## cubic SrTiO$_3$
PBE+U results
calculated band gap: 2.13 eV
experimental value: band gap = 3.25 eV (perovskite, ellipsometry)

## monoclinic Hf1 O8 Ti2 V1 [No. 6]
DFT-PBEsol results
length of lattice vector a: 6.005 Å
lattice parameter b: 3.772 Å
unit-cell edge length c: 9.078 Å
density: 3.661 g/cm^3
average nearest-neighbor distance: 1.835 Å
interaxial angle β in the conventional cell: 91.39 degrees

## rutile SnO$_2$ [No. 136], (0 0 1) surface plane, film thickness 8.0 Å
DFT-PBEsol results
E$_{vac}$ − E$_{VBM}$: 6.47 eV
experimental value: SnO2 (P42/mnm): ionisation energy = 8.6 eV

## Ni3Zn2Pt [C2/m]
PET-OMat-S (machine-learned potential) results
Hill shear modulus: 57.79 GPa
Young's modulus E in the Hill approximation: 155.6 GPa
largest normal-mode wavenumber at the simulation cell's Brillouin-zone center: 246.5 cm⁻¹
mixing enthalpy with respect to P4/mmm NiZn and P4/mmm NiPt: -26.12 meV/atom
Poisson's ratio (Voigt–Reuss–Hill average): 0.346
longitudinal wave velocity of the polycrystalline aggregate: 4.702 km s⁻¹